Calculated properties

We ran GGA-PBEsol on HfO$_2$ in Pbcn, #60 and found that its density is 9.646 g/cm³, its mean distance to the nearest neighbour is 2.032 Å, its lattice constant a is 4.892 Å, its lattice constant b is 5.703 Å, its lattice constant c is 5.195 Å and its mean distance from the Hf site to its 6 nearest neighbours is 2.085 Å. Measurements on HfO2 (phase not stated) find a density of 10 g/cm³.
We ran revPBE on Cs$_2$VPbBr$_6$ in Fm$\bar{3}$m, #225 and found that its net magnetic moment is 0.30 μB per atom.
We ran r²SCAN on Zn$_2$TeS in Cm, #8 and found that its mean distance from the Zn site to its 4 nearest neighbours is 2.496 Å.
We ran LDA on InSc$_2$AlN$_4$ in P$\bar{4}$m2, #115 (biaxially strained by +0.75% in the (001) plane) (remark: doubtful) and found that its hole mass (harmonic mean over directions) is 6.748 m_e.
We ran r²SCAN on CaIrS$_2$O in Cmcm, #63 (at a pressure of 10 GPa) and found that its volume is 14.9 Å³ per atom.
When Sn5S2Se8 in P-3m1 is calculated with PBE+D3(BJ) (remark: doubtful), the volume is 24.8 Å³ per atom.
We ran GGA-PBEsol on Na$_3$BS$_3$ in C2/c, #15 ([001]–[010] shear strain: +4.5%) and found that its lowest optical phonon at the zone centre (negative if imaginary) is 24.72 cm⁻¹, its mean electronic relative permittivity is 3.811 and its long-wavelength refractive index (mean over directions) is 1.952.
When Sr$_2$N in R$\bar{3}$m, #166 is calculated with WC (remark: doubtful: it includes the strain energy of another functional's geometry), the formation energy is -0.62 eV per atom.
We ran GGA-PBEsol on ordered Ba$_{0.5}$Sr$_{0.5}$HfO$_3$ in P4/mmm and found that its formation energy is -3.48 eV per atom.
When antifluorite Li$_2$O is calculated with GGA-PBE, the volume is 8.3 Å³ per atom. In experiments on it, the volume is 8.26 Å³/atom (diffraction).
When Sr$_2$ZrTiO$_6$ in Amm2, #38 is calculated with GGA-PBE, the theoretical smallest direct gap is 3.159 eV.
We ran LDA on PbSi$_3$C in C2/m, #12 (at a pressure of 4 GPa) and found that its volume is 16.5 Å³ per atom.
When SnGeIn2Te5 in R3m (on the lattice of SnGeBi2Te5) is calculated with optB88-vdW, the density of states within about 0.2 eV of the Fermi level is 0.326 states/eV per atom.
When CsO$_3$Cl in Pmn2$_1$, #31 (+4.5% biaxial (100) strain at constant perpendicular cell length) is calculated with GGA-PBE, the energy relative to the unstrained cell is 2.109 meV/atom and the mean in-plane stress, positive in tension is 0.444 GPa.
We ran HSE on cubic SrTiO3 in Pm-3m and found that its theoretical smallest direct gap is 3.556 eV. As measured, SrTiO3 (Pm-3m) has a smallest direct gap of 3.85 eV (spectroscopic ellipsometry at room temperature).
We ran r²SCAN on HfNb$_3$N$_4$ in Imm2, #44 (biaxially strained by +2% in the (100) plane) and found that its longest distance from Hf to its first shell of neighbours is 2.275 Å and its strain normal to the (100) plane is -1.176 %.
When Ba$_2$CrVS$_6$ in P$\bar{3}$m1, #164 is calculated with GGA-PBE (remark: doubtful: it includes the strain energy of another functional's geometry), the formation energy is -1.28 eV per atom.
When In2GaAs2Sb in P-3m1 (-1.6% biaxial strain in the (0001) plane) is calculated with optB88-vdW, the density of states within about 0.2 eV of the Fermi level is 0.480 states/eV per atom.
We ran GW (G0W0@PBE) on ScPbSbBr$_2$ in P$\bar{6}$m2, #187 and found that its theoretical band gap is 0.98 eV.
We ran GGA-PBEsol on ZrO2 in P42/nmc (+3% uniaxial strain along [110], other dimensions held) and found that its static dielectric constant is 113.9. As measured, unstrained ZrO2 (tetragonal, P42/nmc) has a static permittivity of 26 (ceramic, 298 K, at 100 kHz).
We ran r²SCAN on RhCuAl4 in P4/mmm and found that its density of states within about 0.2 eV of the Fermi level is 0.428 states/eV per atom.
When BiCoO$_3$ in R3c, #161 (biaxially strained by +2% in the (0001) plane) is calculated with LDA (remark: doubtful: the average over energy may be far from the value at the Fermi level itself, and can even change the other way), the density of states within about 0.2 eV of the Fermi level is 0.363 states/eV per atom.
We ran PET-MAD-S 1.6 (machine-learned potential) on Pb$_2$ZrTiO$_6$ in Pmm2, #25 (+2.4% biaxial (010) strain at constant perpendicular cell length) and found that its energy relative to the unstrained cell is 11.28 meV/atom and its mean in-plane stress, positive in tension is 5.014 GPa.
When TiHf$_2$VO$_8$ in P2, #3 is calculated with SCAN, the largest spin moment on one atom is 0.963 μB.